First-principles data

KBa$_{2}$SiO$_{4}$F (I4/mcm) by DFT-r2SCAN → high-frequency dielectric constant ε$_{∞}$ 2.97, minimum optical phonon frequency at q = 0 -35 cm⁻¹, highest zone-centre vibrational frequency including the LO shift 965 cm⁻¹
NbMoO$_{5}$ (Cm) by r²SCAN+U → calculated minimum direct band gap 1.72 eV
tetragonal PdTl4I6(101) (P4/mnc) by r²SCAN+rVV10 (remark: perhaps lowered by a distortion) → surface energy per unit area 0.3 J/m2
Pt$_{3}$S$_{2}$ (Immm) by r²SCAN+rVV10, from the optical spectrum → plasma frequency of the conduction electrons 4.15 eV
As$_{2}$Se$_{2}$S (P2$_{1}$/c) by r²SCAN+rVV10 → calculated minimum direct band gap 1.76 eV
C$_{22}$H$_{3}$ (P-1) by r²SCAN+rVV10 → E$_{form}$ 0.0 eV per atom
Li$_{2}$MoSiN$_{4}$ (I-4) by DFT-HSE06 → calculated bandgap energy 3.1 eV
GdBiFe$_{2}$O$_{6}$ (Pmc2$_{1}$), gap: HSE06, wavelength: 589, thickness: 500 by r²SCAN with independent particles and HSE06's gap → polarization-dependent absorption edge shift 0.02 eV, absorption coefficient at 589 nm 0.00 per μm, photovoltaic efficiency limit for an absorber thickness of 500 nm 1.3 %, high-frequency dielectric constant ε$_{∞}$ in the independent-particle approximation 5.82, ν$_{d}$ 14.5
TbBiV$_{2}$W$_{2}$O$_{12}$ (Pc) by r²SCAN+U (remark: 4f levels left out) → calculated minimum direct band gap 1.29 eV
LuAgV2Te4 (P21/m), temperature: 300 by Boltzmann equation in r²SCAN → r2SCAN average phonon linewidth-to-frequency ratio at 300 K 4.4 %, relative coherence contribution to the lattice thermal conductivity at 300 K (r2SCAN) 17 %
YBeGe$_{2}$(131) surface (Cmcm) by r²SCAN+rVV10 → surface energy per unit area 0.8 J/m2
IrPd$_{2}$PtCu$_{4}$As (Amm2) by r²SCAN+rVV10 → E$_{form}$ -0.1 eV per atom
BeAl2SnAs4 (I-42m), temperature: 300 by Boltzmann equation in r²SCAN → average lattice thermal conductivity at 300 K (r2SCAN) 35.4 W m⁻¹ K⁻¹, lowest principal lattice thermal conductivity at 300 K from the phonon Boltzmann equation with r2SCAN force constants 32.44 W m⁻¹ K⁻¹, ratio of maximum to minimum directional lattice thermal conductivity at 300 K from the Boltzmann transport equation with the r2SCAN functional 1.14, mean relative phonon linewidth at 300 K (BTE, r2SCAN) 0.34 %, off-diagonal fraction κ$_{OD}$/κ$_{L}$ at 300 K (BTE, r2SCAN) 0.20 %
strontium metaborate (C2) by DFT-r2SCAN → magnetic moment 0.0 μ_B/atom
ZnSnAsP (I2$_{1}$2$_{1}$2$_{1}$) by DFT-r2SCAN → r2SCAN phonon thermal conductivity in the a direction at 300 K from Boltzmann transport theory 23.82 W m⁻¹ K⁻¹, phonon thermal conductivity along b at 300 K from r²SCAN Boltzmann transport calculations 25.03 W m⁻¹ K⁻¹, lattice thermal conductivity along the c axis at 300 K (BTE, r2SCAN) 22.60 W m⁻¹ K⁻¹, phonon mean free path at which the normalized cumulative κ$_{L}$ reaches 0.5 (BTE with r2SCAN, T = 300 K) 683.0 nm, isotopically pure average lattice thermal conductivity at 300 K (r2SCAN, BTE) 24.61 W m⁻¹ K⁻¹, r2SCAN BTE 4ph share of heat-carrying phonon scattering at T = 300 K 11.0 %; vs experimental value: ZnSnAsP (alloy, I-42d): thermal conductivity 2.3 W/(m K) (300 K, flash thermal diffusivity)
NaIrSe$_{2}$ (R-3m), temperature: 300 by Boltzmann equation in PET-MAD, on a structure that the potential relaxed and DFT didn't → average phonon thermal conductivity at 300 K from Boltzmann transport with an ML potential 5.03 W m⁻¹ K⁻¹, lattice contribution to the thermal conductivity at 300 K, maximum over all directions (Boltzmann transport, machine-learnt potential) 6.78 W m⁻¹ K⁻¹, smallest principal value of the MLIP-based BTE lattice thermal conductivity tensor at 300 K 1.51 W m⁻¹ K⁻¹, ratio of κ$_{L}$ along the most conductive direction to that along the least conductive at 300 K (Boltzmann transport, ML interatomic potential) 4.50, average lattice thermal conductivity without isotope scattering at 300 K from the Boltzmann transport equation with a machine-learned interatomic potential 5.07 W m⁻¹ K⁻¹, MLIP-BTE average phonon linewidth normalized by frequency at 300 K 2.02 %
NaBa$_{4}$Ga$_{2}$B$_{8}$O$_{18}$Br$_{3}$ (P4$_{2}$nm) by DFT-r2SCAN → mean atomic volume 14 A^3/atom
Sn$_{8}$Ge (P1) by DFT-HSE06 → calculated minimum direct band gap 1.10 eV
Ta$_{5}$Ge$_{3}$ (I4/mcm) by DFT-r2SCAN → G-modulus 119 GPa, Young's modulus of elasticity 302 GPa
Bi9Sb4As3 (R-3m) by r²SCAN, intrinsic part, bands filled at 300 K → r2SCAN SHC 1188 ħ/e S/cm, r2SCAN spin Hall conductivity with spin polarization parallel to the spin current 68 ħ/e S/cm
VB$_{3}$(111) surface (C2/m) by DFT-r2SCAN → surface energy per unit area 2.6 J/m2
Fe$_{2}$RuBe$_{2}$Si$_{3}$(112) surface (P4/mmm), spin-paired calculation by DFT-r2SCAN → work function Φ 4.7 eV
CsTeO$_{2}$F (Cm) by at 0 K, r²SCAN+rVV10 → maximum clamped Pockels coefficient r^S 11.14 pm/V, maximum clamped electro-optic figure of merit n³r 61.9 pm/V, maximum clamped electro-optic figure of merit n³r/ε (ε along the field) 6.68 pm/V
lanthanum tantalate (P2$_{1}$/c) by r²SCAN, under hydrostatic pressure → B (hydrostatic compression) 135 GPa
rhenium monosilicide (P-6m2) by DFT-r2SCAN → bulk modulus B$_{0}$ 255 GPa
Zn2SnAs2I2 (P-4m2), (001) surface by r²SCAN+rVV10 → IP 5.8 eV
Mg$_{2}$Ni$_{9}$Ge$_{8}$ (P6/mmm) by DFT-r2SCAN → crystallographic density D$_{x}$ 7.61 g cm⁻³, formation energy ΔE$_{cp}$ relative to the most competing phases 36 meV atom⁻¹, cohesive energy 4.28 eV per atom, total density of states (TDOS) at E$_{F}$ 0.27 per eV per atom
YTa$_{2}$N$_{4}$ (Cmcm) by DFT-r2SCAN → G-modulus 165 GPa, Young's modulus of elasticity 410 GPa
ZnBeS$_{2}$ (R3m) by r²SCAN+rVV10 → crystallographic density D$_{x}$ 3.42 g cm⁻³, formation energy ΔE$_{cp}$ relative to the most competing phases 49 meV atom⁻¹, cohesive energy 3.99 eV per atom
Mn$_{3}$InO$_{6}$ (Ia-3) by DFT-r2SCAN → bulk modulus B$_{0}$ 165 GPa
Sr$_{3}$As$_{4}$ (Fdd2) by G0W0 from r²SCAN (with r²SCAN's spin-orbit coupling added) → calculated direct QP gap (G₀W₀+SOC) 1.58 eV, calculated offset of the smallest direct gap above the band gap in G0W0 with SOC 0.27 eV
thallium(I) oxide (P-3m1) by DFT-HSE06 → hole density-of-states effective mass (HSE06) 1.81 m_0, conduction-band DOS effective mass from HSE06 0.85 m_0, N$_{v}$*K* for holes (HSE06) 19.9, HSE06 hole effective mass along the lightest direction 0.23 m_0, largest principal hole effective mass (HSE06) 0.28 m_0, minimum same-k energy spacing between the topmost valence band and the next near the valence band maximum in HSE06 2.16 eV